Simulation summary

Q: What does MACE-MPA-0 (machine-learned potential) give for MgPtO$_{3}$ (No. 161)?
A: The volume is 10.8 Å³/atom.

Q: What does PBEsol give for Ca$_{3}$Al$_{2}$GaSi$_{2}$TaO$_{14}$ (No. 5)?
A: The volume is 11.9 Å³/atom.

Task: estimate the LDA result for Ca$_{2}$Li$_{2}$SeTeF$_{2}$ (No. 99).
Answer: volume 17.2 Å³/atom

Task: estimate the SG4 result for Pd5In7 (I4mm).
Answer: volume 20.0 Å³/atom

Task: estimate the r2SCAN result for MnRhCoSi (F-43m).
Answer: volume 12.2 Å³/atom

Task: estimate the CAM-B3LYP+SOC result for LaBiAl$_{2}$O$_{6}$ (No. 146).
Answer: volume 11.0 Å³/atom

Task: estimate the HISS result for MgHg4Se2Te3 (R3m).
Answer: volume 32.0 Å³/atom

Task: estimate the rSCAN result for TiCo$_{2}$Al$_{3}$ (No. 123).
Answer: volume 12.8 Å³/atom

Q: What does BEEF-vdW give for CuAl2-type Ta2Ni (I4/mcm) (-3% biaxial strain in the (001) plane)?
A: The volume is 15.3 Å³/atom.
In the lab, unstrained Ta2Ni (I4/mcm) shows a volume of 15.55 Å³/atom (diffraction).

Task: estimate the r2SCAN result for Zn4RhNi (I4/mmm).
Answer: volume 15.6 Å³/atom

Task: estimate the PET-OMat-S (machine-learned potential) result for ZrNi$_{2}$Si$_{2}$ (No. 139).
Answer: volume 13.8 Å³/atom
When it is measured, the volume is 13.61 Å³/atom (diffraction).

Task: estimate the PBEsol result for TaMoAs$_{2}$ (No. 44) (ε$_{biax}$ = -2% in the (100) plane).
Answer: volume 16.1 Å³/atom